Crystal & Symmetry & Method & Remark & Result & observed \\
\hline
Zr2Ni4ZnAl & P-3m1 & SevenNet-0 (machine-learned potential) & without LO-TO splitting & maximum zone-center phonon frequency (no LO-TO splitting) 307 cm⁻¹ & - \\
ZrNiSn half-Heusler & - & BLYP & - & average volume per atom 20.2 Å^3/atom & volume = 19.04 Å³/atom (diffraction) \\
Au$_3$NiSn$_3$ & R-3 & hybrid DFT (HSE06) & - & average volume per atom 20.1 Å^3/atom & - \\
YbPt & Pm-3m & MGGAC & - & mean density of states in a window of roughly ±0.2 eV centred on E$_F$ 0.289 states/eV per atom; average electron speed at the Fermi level 3.495 10⁵ m/s & - \\
Au$_3$Ni$_5$ & I-4m2 & DFT-PBEsol & - & transverse sound velocity v$_t$ of the polycrystalline aggregate 2.083 km s⁻¹; Debye temperature from elastic constants 297.6 K & - \\
Be$_4$Hg$_3$S$_6$Se & R3m & hybrid DFT (HSE06) & - & theoretical VBM–CBM gap 1.26 eV & - \\
Pd$_4$NiCuSn$_2$ & Pmmm & HISS & without LO-TO splitting & maximum zone-center phonon frequency (no LO-TO splitting) 220 cm⁻¹ & - \\
CuBr$_2$ & Pa-3 & DFT-PBEsol & doubtful & maximum local spin moment 0.185 μ_B & CuBr2 (C2/m): ordered moment = 0.39 μB (for Cu, 1.8 K, neutron powder diffraction) \\